| compound | space group | case | observed | method | remark | result |
|---|---|---|---|---|---|---|
| aluminum phosphate | I-4 | -1.5% biaxial strain in the (001) plane | unstrained AlPO4 (I-4): volume 12.94 Å³/atom (diffraction) | DFT-r2SCAN | - | volume 15.0 Å³/atom |
| PtCuAl | P3m1 | on the lattice of CoCuAl | - | DFT-PBE | - | density of states within about 0.2 eV of the Fermi level 0.454 states/eV per atom |
| K2SrNiN6O12 | Fm-3 | at 1.5 GPa | - | BLYP | - | largest spin moment on one atom 1.363 μB |
| ordered Hg0.75Zn0.25S0.5Se0.5 | I4/mmm | - | - | PET-OMAD-S (machine-learned potential) | - | elastic constant C44 22.62 GPa; Poisson's ratio (Hill average) 0.338; longitudinal speed of sound in a polycrystal 3.486 km/s; transverse speed of sound in a polycrystal 1.723 km/s; elastic Debye temperature 210.1 K |
| lithium bromide Li2Br3 | R-3c | on the lattice of Li2I3 | - | DFT-PBEsol | - | calculated band gap 0.00 eV |
| HfTiO4 | P4/nbm | -2.4% biaxial strain in the (001) plane, other dimensions held | - | DFT-PBEsol | doubtful | hole mass (harmonic mean over directions) 2.342 m_e; energy relative to the unstrained cell 21.70 meV/atom |
| ordered Ba0.5Sr0.5MoO3 | P4/mmm | +2% biaxial strain in the (110) plane | - | DFT-PBEsol | - | density of states within about 0.2 eV of the Fermi level 0.366 states/eV per atom; mean in-plane stress, positive in tension 6.507 GPa |
| ordered W0.5Mo0.5 | R-3m | at 6 GPa | - | SevenNet-l3i5 (machine-learned potential) | doubtful: it relaxed to a cell whose proportions differ from the given one's by over 8% | volume 15.9 Å³/atom |